According to PBEsol, Rh6SnPb (space group C2/m) (Cmmm order) has a mean atomic volume of 15 Å3/atom.
At the HSEsol level, B2 AuTi (space group Pm3̄m, no. 221) shows a near-Fermi-level density of states (DOS, window half-width ≈ 0.2 eV) of 0.506 states/eV per atom, a DOS spin polarization near EF of 15.11 % and a maximum site-projected spin moment of 0.985 μB. Experimentally, AuTi (orthorhombic Pmma) has an ordered moment of 0.15 μB (for Ti, neutron diffraction).
At the HSE06+BSE level, rhombohedral La₂MgO₆Si (space group R3̄, no. 148) shows a BSE refractive index at 589 nm of 2.133.
At the vdW-DF2 level, BaAl2S4 (space group I422) shows a ΔHf of -1.8 eV atom⁻¹.